{"formula": "orthorhombic MgIn2SnN4", "sg": "Pmn21", "case": "gap: HSE06, wavelength: 193, period: 100, width: 30, height: 150", "xc": "r2SCAN with the gap of HSE06, with independent particles", "film refractive index at 193 nm": 2.24, "film extinction coefficient at 193 nm": 1.15}
{"formula": "cubic pyrochlore Pb2Ta2O7(111) surface", "xc": "r²SCAN", "γ_surf [J/m^2]": 0.6}
{"formula": "rhombohedral BiMgZnSc3S8", "sg": "R3m", "case": "start: r²SCAN, carriers: holes", "xc": "G0W0@r2SCAN", "minimum directional hole effective mass (G₀W₀) [m0]": 0.43, "one-shot GW effective mass of holes in the heaviest direction [m0]": 2.04, "assured m*_DOS,h (G₀W₀) [m0]": 4.49, "hole complexity factor (G0W0)": 11.1, "assured Nv*K* for holes from single-shot GW": 11.1}
{"formula": "monoclinic AgIn(SeO4)2(112) surface", "sg": "C2/m", "xc": "r²SCAN", "γ_surf [J/m^2]": 0.4}
{"formula": "WC-type VN", "xc": "r2SCAN, at 300 K with vibrations", "equilibrium volume at 300 K (r2SCAN + phonons) [Å3/atom]": 8.56, "experiment": "VN (Fm-3m): volume = 8.77 Å³/atom (diffraction)"}
{"formula": "tetragonal Ta2N3", "sg": "P-4m2", "xc": "r2SCAN+rVV10", "variation of reflectance R with polarisation at 633 nm [points]": 13}
{"formula": "rhombohedral KBiTe2", "sg": "R-3m", "case": "temperature: 600, bands: hse06, carriers: holes, doping: 19", "xc": "strained cells' stresses (r2SCAN+rVV10)", "input longitudinal modulus for the AMSET calculation [GPa]": 53}
{"formula": "inverse perovskite Sc3InN", "xc": "r²SCAN", "compression modulus [GPa]": 113}
{"formula": "RbBaYWO6", "sg": "P4/nmm", "case": "(111) surface", "xc": "r²SCAN", "γ_surf [J/m^2]": 1.1}
{"formula": "triclinic RbTlEr4Ta2W4O24", "sg": "P-1", "xc": "r²SCAN", "modulus of rigidity [GPa]": 24, "E-modulus [GPa]": 63}
{"formula": "monoclinic CdZnSb4", "sg": "P21/c", "xc": "perturbation theory (r2SCAN)", "electronic dielectric constant supplied to AMSET": 13.2}
{"formula": "ZrTiC2", "sg": "R-3m", "xc": "r²SCAN", "intrinsic resistivity at 300 K [μΩ·cm]": 16}
{"formula": "rhombohedral LiGaTi2O6", "sg": "R3", "xc": "r2SCANh", "calculated minimum direct band gap [eV]": 4.79, "calculated band gap with SOC [eV]": 4.57, "ρ [g cm⁻³]": 4.54, "ΔE vs. competing phases [meV per atom]": 41}
{"formula": "alpha-Sr2VO4", "sg": "I4/mmm", "case": "double counting: following, bands: r2scan, kelvin: 600", "xc": "r2SCAN+DMFT at 600 K, paramagnetic, with an assumed rate for phonons", "remark": "with mostly assumed scattering", "DMFT resistivity in the paramagnetic state at 600 K [μΩ·cm]": 245}
{"formula": "orthorhombic KNaPtTe", "sg": "Pmmn", "xc": "r²SCAN", "ρ [g cm⁻³]": 5.64, "ΔE vs. competing phases [meV per atom]": 187, "cohesion energy [eV/atom]": 3.20}
{"formula": "monoclinic Ca11Si6C6", "sg": "P21/c", "xc": "HSE", "total magnetic moment per atom [μ_B/atom]": 0.0}